DFT results

## LiNdS$_2$ [No. 8]
r2SCAN results
remark: 4f moments left out
magnetic moment: 0.00 μB/atom

## tetragonal Ca$_{2}$EuUN$_{4}$ [I4/mmm, tetragonal]
r2SCAN results
remark: the magnetic order is undecided
magnetic moment: 0.88 μB/atom

## BeCoFeP [No. 129]
PBE results
computed band gap E$_g$: 0.00 eV

## CoCrO$_3$ [No. 161]
r2SCAN+U results
largest local moment: 2.40 μB
μ$_{0M}$: 0.76 T
ferromagnetic stabilization energy relative to the lowest competing magnetic order: 21 meV per magnetic atom

## GeRhTh [No. 62]
PBEsol results
E$_f$: -0.92 eV per atom

## Ni$_9$SnTi$_2$ [No. 166]
r2SCAN results
density: 8.72 g/cm^3
formation energy with respect to competing phases: 38 meV atom⁻¹
E$_{coh}$: 4.86 eV per atom
electronic density of states at the Fermi level N(E$_F$): 0.27 per eV per atom

## Fe$_2$GaSi [No. 225]
r2SCAN results
density: 7.89 g/cm^3
E$_{coh}$: 4.24 eV per atom
electronic density of states at the Fermi level N(E$_F$): 0.566 per eV per atom

## CuNi$_4$O$_5$ [No. 87]
r2SCAN+rVV10 results
computed band gap E$_g$: 0.58 eV

## WMo2Si6 [C222]
r2SCAN results
K$_0$: 228 GPa

## C$_2$LuO$_6$Rb [No. 11]
PBE0 results
computed minimum direct band gap: 6.76 eV
density: 4.48 g/cm^3

## F$_6$Na$_2$NiPd [No. 87]
PBE results
computed minimum direct band gap: 1.20 eV

## AgSbSe$_2$ (silver antimony diselenide) [No. 227]
r2SCAN+rVV10 results
density: 6.86 g/cm^3
formation energy with respect to competing phases: 12 meV atom⁻¹
E$_{coh}$: 3.06 eV per atom
measured: AgSbSe2 (halite, Fm-3m): density 6.6 g/cm³

## NaTe3 [P-3c1]
HSE06 results
computed band gap E$_g$: 0.95 eV

## EuCrO3 [Pm-3m]
PBE results
magnetic moment: 1.28 μB/atom

## TiMn2Pt3Sb3 [Imm2]
r2SCAN results
density: 10.18 g/cm^3
formation energy with respect to competing phases: -16 meV atom⁻¹
E$_{coh}$: 4.70 eV per atom
electronic density of states at the Fermi level N(E$_F$): 0.20 per eV per atom

## CsCl-type silver monochloride
HSE06 results
magnetic moment: 0.00 μB/atom

## NaLuHf2O6 [Pmn21]
r2SCAN+rVV10 results
volume per atom: 12.2 Å³/atom

## GdNi2As2 [P4/nmm]
r2SCAN results
density: 8.78 g/cm^3
E$_{coh}$: 4.66 eV per atom
electronic density of states at the Fermi level N(E$_F$): 0.33 per eV per atom

## Cs$_7$F$_{11}$V$_2$ [No. 139]
r2SCAN+U results
density: 4.77 g/cm^3
formation energy with respect to competing phases: 1 meV atom⁻¹

## Fe$_2$IrO$_8$Tc [No. 2]
r2SCAN results
magnetic moment: 0.00 μB/atom

## CoNaO$_4$Sn [No. 14]
r2SCAN results
E$_f$: -1.67 eV per atom

## CsInF3 [Fm-3m]
G0W0 from r2SCAN results
lowest direct r2SCAN+G0W0 bandgap: 6.07 eV
direct QP gap minus fundamental QP gap (G_0W_0 from r2SCAN): 0.42 eV

## AuCd [No. 157]
r2SCAN results
volume per atom: 18.8 Å³/atom
measured: volume 18.32 Å³/atom (diffraction)

## K2NiP2 [Cmcm]
PBE results
volume per atom: 25.1 Å³/atom
measured: volume 24.76 Å³/atom (diffraction)

## LaNi$_2$O$_6$Sb [No. 176], compare: mixture
RPBE results
V$_{RPBE}$: 14.04 Å³/atom
RPBE enthalpy of formation ΔH$_f$ at 0 K: -1.524 eV per atom
maximum local magnetic moment (RPBE): 1.53 μB

## FeTe$_4$Zn$_3$ [No. 115]
r2SCAN results
E$_f$: -0.41 eV per atom

## LiLuO$_8$W$_2$ [No. 13]
HSE06 results
E$_f$: -2.54 eV per atom

## B$_2$HMo$_2$Ni [No. 127]
r2SCAN results
density: 8.52 g/cm^3
formation energy with respect to competing phases: 120 meV atom⁻¹
E$_{coh}$: 5.40 eV per atom
electronic density of states at the Fermi level N(E$_F$): 0.55 per eV per atom

## KPb2I5 [I4/mcm]
r2SCAN+rVV10 results
density: 5.96 g/cm^3
formation energy with respect to competing phases: 8 meV atom⁻¹
E$_{coh}$: 2.77 eV per atom

## AsF$_2$S$_2$Sb [No. 26]
r2SCAN+D4 results
density: 4.05 g/cm^3
formation energy with respect to competing phases: 86 meV atom⁻¹

## CLi$_2$N$_2$W$_2$ [No. 194]
r2SCAN results
density: 10.89 g/cm^3
E$_{coh}$: 5.81 eV per atom
electronic density of states at the Fermi level N(E$_F$): 0.05 per eV per atom

## Cl$_4$CsRe [No. 123]
r2SCAN+rVV10 results
largest local moment: 0.68 μB
μ$_{0M}$: 0.00 T